InGaAlP3 in Cm, #8; rev-vdW-DF2; hole mass (harmonic mean over directions): 0.248 m_e
MgZn6O7 in Imm2; DFT (LDA); volume: 11 Å³ per atom
potassium germanium fluoride in P-3m1, #164, uniaxial [0001] strain of -1%; HSE06@PBE; computed band gap: 8.5 eV
Ti2NbN3 in I4/mmm, #139, (001)-plane biaxial strain: +2.25%, cell clamped out of plane; DFT-PBEsol; density of states within about 0.2 eV of the Fermi level: 0.453 states/eV per atom; energy relative to the unstrained cell: 22.43 meV/atom; mean in-plane stress, positive in tension: 15.54 GPa
TiVMnCu in P4mm, #99; PET-OMat-S (machine-learned potential); bulk modulus: 158 GPa
NiAl5 in C2/m, -1.5% uniaxial strain along [100]; EAM (force field); energy relative to the unstrained cell: 1.283 meV/atom; uniaxial stress, positive in tension: -1.848 GPa
Tl2As2SnS6 in P-3, #147, uniaxial [0001] strain of +1%; DFT-PBE; mean transverse strain: -0.098 %
TiNb3Ru6Al2 in P-3m1, #164; DFT-r2SCAN; computed band gap: 0.0 eV
nickeline (nickel monoarsenide); DFT-PBEsol; lattice constant a: 3.603 Å; lattice constant c: 4.944 Å; density: 7.984 g/cm³; mean distance to the nearest neighbour: 2.420 Å [experiment: a = 3.618, c = 5.034 Å (niccolite, 298 K, X-ray diffraction), density = 7.5 g/cm³ (niccolite, specific gravity of natural mineral)]
WC-type tungsten mononitride, under an applied pressure of 16 GPa; DFT-r2SCAN; lowest optical phonon at the zone centre (negative if imaginary): 506.7 cm⁻¹
LiAsSe2 in Cm, #8; DFT (LDA); volume: 20 Å³ per atom [experiment: LiAsSe2 (Cc): volume = 21.74 Å³/atom (100 K, diffraction)]
Ta2W3Ge2Si8 in Fmm2, #42, biaxially strained by +1% in the (001) plane; r2SCAN+SOC; density of states within about 0.4 eV of the Fermi level: 0.238 states/eV per atom
WMoSSe3 in Cm, #8, biaxially strained by -2.4% in the (100) plane; GFN1-xTB (tight binding); hole mass (harmonic mean over directions): 1.488 m_e
SnSi4C5 in R3m, #160, uniaxially strained by +3% along [11-20], zero transverse strain; DFT (LDA); hole mass (harmonic mean over directions): 0.611 m_e; energy relative to the unstrained cell: 13.29 meV/atom; uniaxial stress, positive in tension: 12.46 GPa
BaSb2Te4, free-standing 2D crystal, in the unit cell of PbSb2Te4; DFT-PBEsol; computed band gap: 0.9 eV
ScGa2In3N6 in C2/m, #12, uniaxial [001] strain of +3%; DFT-r2SCAN; computed smallest direct gap: 1.679 eV
TaV2C3 in P-6m2, #187; DFT-PBEsol; density: 7.804 g/cm³; mean distance to the nearest neighbour: 2.019 Å; lattice constant a: 3.541 Å; lattice constant c: 12.49 Å; mean distance from the V site to its 5 nearest neighbours: 2.050 Å
La2VAlO6 in P4/mmm, #123; DFT-PBE; net magnetic moment: 0.2 μB per atom
AgBiS2 in R-3m; SCAN (remark: doubtful: it includes the strain energy of another functional's geometry); formation energy: -0.2 eV per atom [experiment: AgBiS2 (phase not stated): formation enthalpy = -118.6 kJ/mol, or -0.3073 eV/atom (298 K, EMF)]
body-centered cubic nickel; DFT-PBE; net magnetic moment: 0.5 μB per atom [experiment: Ni (bcc, Im-3m): saturation moment per atom = 0.52 μB (film, grown on GaAs(100), thickness up to 3.5 nm)]
SnSb2Se2Te2 in R-3m, +1.6% biaxial strain in the (0001) plane; DFT-r2SCAN; lattice constant a: 4.326 Å; lattice constant c: 37.54 Å; density: 6.349 g/cm³; mean distance to the nearest neighbour: 2.985 Å; shortest distance from Sb to its first shell of neighbours: 3.009 Å; longest distance from Sb to its first shell of neighbours: 3.199 Å
alpha-AgF2 in Pbca; r2SCAN+D3(BJ); volume: 14 Å³ per atom [experiment: volume = 13.80 Å³/atom (diffraction)]
Ru4Sn3Si in R3, #146; DFT-PBEsol; formation energy: -0.2 eV per atom
LaBiFe2O6 in R3, #146, biaxially strained by +1.6% in the (0001) plane; DFT-HSE06; computed band gap: 2.5 eV [experiment: unstrained LaBiFe2O6 (orthorhombic perovskite, Pnma): band gap = 2.17 eV (ceramic, UV-Vis-NIR diffuse reflectance)]